Crystal & Symmetry & System & expt. & Theory & Volume [Å³/atom] \\
\hline
SrIrNi & Imma & - & - & SevenNet-0 (machine-learned potential) & 18.3 \\
ordered Mg0.4Cd0.4Zn0.2Te & Imm2 & - & - & DFT (r2SCAN) & 33.3 \\
Ba2SH2 & I4/mmm & - & - & DFT-PBEsol & 21.8 \\
Cr3Si & Fm-3m & - & Cr3Si (Pm-3n): volume 11.81 Å³/atom (diffraction) & DFT (LDA) & 10.9 \\
Cr4Pd & Fmmm & - & - & DFT (r2SCAN) & 12.1 \\
BaSr2SnC & P4/mmm & - & - & r2SCAN-L & 31.7 \\
CaIn3Zn & I4mm & - & - & DFT-PBEsol & 24.2 \\
TiOsIn2 & F-43m & - & - & DFT-PBEsol & 17.3 \\
ZnP2 (zinc diphosphide) & Pna2_1 & - & ZnP2 (P41212): volume 19.99 Å³/atom (diffraction) & HSEsol+SOC & 19.4 \\
V2CAs2 & C2/m & - & - & DFT (LDA) & 14.1 \\
ordered Mg0.5Hg0.5Se & P2_1/m & - & - & DFT-PBEsol & 24.2 \\
CdScAlSe3Te & P1 & - & - & MACE-MPA-0 (machine-learned potential) & 30.4 \\
CdSiN2 & I-42d & pressure: 4 GPa & - & hybrid DFT (HSE06) & 11.5 \\
NbC (niobium(IV) carbide) & Pm-3m & - & NbC (Fm-3m): volume 11.16 Å³/atom (diffraction) & hybrid DFT (HSE06) & 13.8 \\
AuTaO3 & R-3c & - & - & PBEsol+U & 12.0 \\
VNb4 & C2/m & - & - & DFT-PBEsol & 16.7 \\